- tetragonal AgAl3As2Te2 (space group P-4m2, No. 115), +0.8% biaxial strain parallel to (100): r2SCAN unit cell dimension c 12.51 Å, density 4.585 g/cm³, mean nearest-neighbour distance 2.562 Å, shortest bond length from Ag to its first coordination sphere 2.787 Å, first-shell Ag bond distance (max.) 2.792 Å, strain along the (100) plane normal -0.522 %
- trigonal LiNi2Au9 (space group P-3m1, No. 164): r2SCAN density 16.45 g/cm³, mean nearest-neighbour distance 2.785 Å, lattice parameter a 5.619 Å, unit cell dimension c 7.003 Å, mean distance between the nickel site and the 12 closest atoms 2.823 Å
- antifluorite Na2Se (space group Fm-3m, No. 225): r2SCAN calculated E_gap 2.70 eV
- KNa4Cl5 (space group R-3m): HSE06 calculated E_g (direct) 6.355 eV
- orthorhombic Y2ZrIn2 (space group Immm, No. 71): LDA (remark: doubtful: it includes the strain energy of another functional's geometry) E_form -0.32 eV atom⁻¹
- orthorhombic Al3VO4Cl4 (space group Fmm2, No. 42): HSE06+D3(BJ) (remark: without LO-TO splitting) ω_max(Γ) 793 cm-1
- cubic Mo3Pb (space group Pm-3n, No. 223): r2SCAN density 11.99 g/cm³, mean nearest-neighbour distance 2.655 Å, lattice parameter a 5.157 Å, mean distance between the lead site and the 12 closest atoms 2.883 Å
- tetragonal VNi2Ga (space group P4/mmm, No. 123): r2SCAN+rVV10 density of electronic states g(E) within roughly 0.2 eV on either side of the Fermi level 0.908 states/eV per atom, Fermi-surface average of v_F 3.228 10⁵ m/s
- tetragonal LaIrGe2Sn (space group I4mm, No. 107): LDA mean atomic volume 20.8 Å^3/atom
- monoclinic CaRuCdH6 (space group Cm, No. 8): r2SCAN static dielectric constant κ 20.5
- orthorhombic MgCdSe2 (space group Pmc2_1, No. 26): r2SCAN min. optical phonon freq. at Γ (imag. as negative) 36.25 cm-1, average lattice thermal conductivity at room temperature 6.284 W m⁻¹ K⁻¹, orientation-averaged phonon thermal conductivity at room temperature for isotopically pure material 6.498 W m⁻¹ K⁻¹
- cubic La7Al (space group Fm-3m, No. 225): LAK (remark: doubtful: it includes the strain energy of another functional's geometry) E_form 0.02 eV atom⁻¹
- trigonal CsCaLaI6 (space group P312, No. 149): r2SCAN mean atomic volume 54.3 Å^3/atom
- tetragonal Si7C (space group P-4m2, No. 115), -0.8% biaxial strain parallel to (110): PBEsol (remark: without LO-TO splitting) ω_max(Γ) 570 cm-1
- Be3ZnSe4 (space group P-43m): PBEsol average lattice thermal conductivity at room temperature 29.00 W m⁻¹ K⁻¹, orientation-averaged phonon thermal conductivity at room temperature for isotopically pure material 33.42 W m⁻¹ K⁻¹
- hexagonal HfTe (space group P-6m2, No. 187), at 8 GPa: HSE12s mean atomic volume 21.8 Å^3/atom
- antiperovskite Ca3SnO (space group Pm-3m, No. 221), -1.5% axial strain in the [111] direction: r2SCAN0 calculated E_g (direct) 1.242 eV, strain-induced change in total energy 2.431 meV atom⁻¹, axial stress under uniaxial loading (tensile positive) -2.119 GPa
- tetragonal Ti2Ag2NiCuZn2 (space group P-4m2, No. 115): HSE06 E_form -0.03 eV atom⁻¹
- orthorhombic InAlB2P4 (space group Pmm2, No. 25), at 5 GPa: LDA (remark: without LO-TO splitting) ω_max(Γ) 685 cm-1
- triclinic SnZrICl5 (space group P1, No. 1): PET-OMAD-S (machine-learned potential) E_form -1.43 eV atom⁻¹
- rhombohedral Ga3B2NSb4 (space group R3m, No. 160): optB86b-vdW density of electronic states g(E) within roughly 0.2 eV on either side of the Fermi level 0.182 states/eV per atom
- CaNi2As2 (space group I4/mmm), on the lattice of CaRu2As2: PBEsol density of electronic states g(E) within roughly 0.2 eV on either side of the Fermi level 0.551 states/eV per atom, direction-averaged Drude plasma frequency 4.439 eV, in-plane Drude plasma frequency 4.172 eV, ħω_p,c 4.928 eV, orientationally averaged ρλ figure of merit 13.26 10⁻¹⁶ Ω m², product of resistivity and electron mean free path in the ab plane 14.45 10⁻¹⁶ Ω m²; vs measured: unstrained CaNi2As2 (I4/mmm): plasma energy 4.34 eV (single crystal, in the basal plane, 300 K, ab-plane reflectance)
- stannite Cu2CdSnS4: PET-OMAD-S (machine-learned potential) second-order elastic constant C44 31.06 GPa, polycrystalline Poisson's ratio ν (Hill average) 0.355, polycrystalline longitudinal elastic wave velocity v_l 4.577 km/s, polycrystalline shear wave velocity 2.171 km/s, Debye temperature Θ_D from the average sound velocity 264.9 K
- hexagonal Hf2Zr3VN6 (space group P-62m, No. 189): r2SCAN density of electronic states g(E) within roughly 0.4 eV on either side of the Fermi level 0.274 states/eV per atom, spin polarization ratio near the Fermi energy -0.89 %, max. atomic spin moment m_s 1.348 μB